Simulation summary

[r2SCAN] Tb4Zr2N5 [C2/m], (10-1) surface: work function φ = 2.7 eV
[PBEsol] Ni2Ga2Al [P-3m1], (01-12) surface, no spin: work function φ = 4.8 eV
[r2SCAN] PtAlSi [Cmce], (100) surface: work function φ = 5.1 eV
[vdW-DF-cx] Hf2Pb2C [R-3m], (0001) surface: work function φ = 4.8 eV
[r2SCAN] VAl14 [P42/mnm], (001) surface: work function φ = 4.2 eV
[r2SCAN] Ni3Ga2Ge [P6/mmm], (10-13) surface, no spin: work function φ = 4.6 eV
[r2SCAN] HfW2B4 [Immm], (015) surface: work function φ = 4.4 eV
[r2SCAN] Ru2Nb3O10 [Pna21], (100) surface: work function φ = 5.8 eV
[r²SCAN+rVV10] KCu2Au3 [P6/mmm], (30-31) surface: work function φ = 4.0 eV
[r2SCAN] ScMn2Fe4In2Sn4 [Cmmm], (001) surface: work function φ = 4.5 eV
[r2SCAN] FeZn2 [P4/mmm], (301) surface: work function φ = 4.1 eV
[PBEsol] WPt2 [Immm], (110) surface: work function φ = 5.4 eV
[r2SCAN] InHf4S8 [F-43m], (100) surface: work function φ = 3.9 eV
[r2SCAN] Pt4CuAl [Cmmm], (010) surface: work function φ = 5.5 eV
[r2SCAN] Y5Ir4Ge10 [P4/mbm], (310) surface: work function φ = 4.5 eV
[r2SCAN] Sc2C [P-3m1], (01-12) surface: work function φ = 3.1 eV
[r2SCAN] AuCd-type MoPt, (101) surface: work function φ = 4.4 eV
[r2SCAN] Co3BeAl2 [P-3m1], (10-13) surface, non-spin-polarized: work function φ = 4.7 eV
[r2SCAN] Zr30In5BBi18 [P-31m], (10-10) surface: work function φ = 4.0 eV
[r2SCAN] PtGa [P213], (210) surface: work function φ = 4.8 eV
[r2SCAN] TiAl2 [Immm], (015) surface: work function φ = 4.1 eV
[r²SCAN+rVV10] Pb2Sc5Hf2N6 [P63/mmc], (0001) surface: work function φ = 4.7 eV
[r2SCAN] TaS2 [P63/mmc], (0001) surface: work function φ = 6.1 eV [lab value: TaS2 (P63/mmc): work function 5.6 eV]
[r2SCAN] KBiO3 [Fd-3m], (100) surface: work function φ = 3.1 eV